Simulation summary

Crystal, Symmetry, Case, Theory, Remark, Result, experimental value
Li2HgGeO4, #20, +1.5% uniaxial strain along [010], HSE06@PBE, -, calculated band-gap energy 2.97 eV, -
B1 InN, -, -, LDA, -, atomic volume 12.1 Å3/atom, InN (P63mc): volume = 15.39 Å³/atom (diffraction)
In3GaP4, Cm, on the lattice of In3GaAs4, PET-OMat-S (machine-learned potential), -, minimum optical phonon frequency ω_min at the Γ point (imaginary modes negative) 59.47 1/cm, -
ZrGe2, Cmcm, +3.6% uniaxial strain along [100], PBEsol, -, cell length a 3.929 angstrom; length of lattice vector b 14.74 angstrom; unit-cell parameter c 3.729 angstrom; crystallographic density Dx 7.274 g/cm3; mean distance to the closest neighbouring atom 2.694 angstrom; d_min(Zr–first shell) 2.779 angstrom, "ZrGe2 (Cmcm): a = 3.789, b = 14.975, c = 3.761 Å (cell quoted from the structure determination in Acta Cryst. 10, on the paper's own axes)"
In2AlPSb2, #119, -, HSE06@PBE, -, calculated band-gap energy 0.82 eV, -
Re2S3Te, P3m1, -, LDA, -, electronic density of states near the Fermi level (within about 0.2 eV) 0.812 states/eV per atom; maximum site-projected spin moment 0.000 Bohr magnetons, -
Ba3ZrNb2O9, P4/mmm, on the lattice of Ba3ZrTi2O9, PBEsol, -, electronic density of states near the Fermi level (within about 0.4 eV) 0.168 states/eV per atom, -
MoSSe, #164, "+4.5% uniaxial strain along [0001], other dimensions held", PBE0, -, calculated direct band gap 2.931 eV, -
HgZnS2, #186, +6.75% shear strain between [1-100] and [0001], HSE06@PBE, -, calculated band-gap energy 1.37 eV, -
In3Ga2P5, #119, "+2.4% uniaxial strain along [100], other dimensions held", GFN1-xTB (tight binding), -, total energy per atom referenced to zero strain 4.989 meV per atom; applied uniaxial stress (σ > 0 for tension) 2.658 GPa, -
Ba2Cd2BiAsF2, #99, -, HSE06@PBE, -, calculated direct band gap 1.053 eV, -
CdZnTe2, #156, -, LDA, without LO-TO splitting, ω_max(Γ) 182 1/cm, -
Mg2SSe, #166, -, PBEsol, -, atomic volume 18.8 Å3/atom, -
GeInSbS4, #160, -, LDA, -, atomic volume 21.0 Å3/atom, -
B2 RuTi, Pm-3m, -, revPBE, without LO-TO splitting, ω_max(Γ) 218 1/cm, -
NaMnVF6, #102, "+1% biaxial strain in the (001) plane, other dimensions held", r2SCAN, "doubtful: the run may have ended in a false, metastable or unconverged electronic or spin state", calculated band-gap energy 0.00 eV, -
In2Ga2P3As, #6, on the lattice of In2Al2P3As, r2SCAN+D3(BJ), -, calculated direct band gap 0.685 eV, -
SnSiO4, #5, -0.8% uniaxial strain along [010], SevenNet-0 (machine-learned potential), -, total energy per atom referenced to zero strain 0.135 meV per atom; applied uniaxial stress (σ > 0 for tension) -0.273 GPa, -
In2TeS, Fmmm, -, LDA, -, atomic volume 26.9 Å3/atom, -
InAlSb2, #160, -, PBEsol, -, total energy with respect to the P-4m2-ordered phase 6.371 meV per atom, -
YAlO3, #8, -, RPBE, -, electron effective mass m* 0.76 mₑ, -
La3FeAl2O9, Cmmm, "+4.5% biaxial strain in the (001) plane, other dimensions held", LDA, -, electronic density of states near the Fermi level (within about 0.4 eV) 0.157 states/eV per atom; spin polarization near the Fermi level -68.16 %; maximum site-projected spin moment 3.547 Bohr magnetons, -
BaSrTi2O6, #123, -0.5% uniaxial strain along [001], PBE, doubtful, hole eff. mass (directional harmonic avg.) 1.206 mₑ, -
CuO, P42/mmc, +1.5% biaxial strain in the (100) plane, SevenNet-0 (machine-learned potential), -, total energy per atom referenced to zero strain 3.417 meV per atom; average in-plane stress (tensile positive) 3.313 GPa, -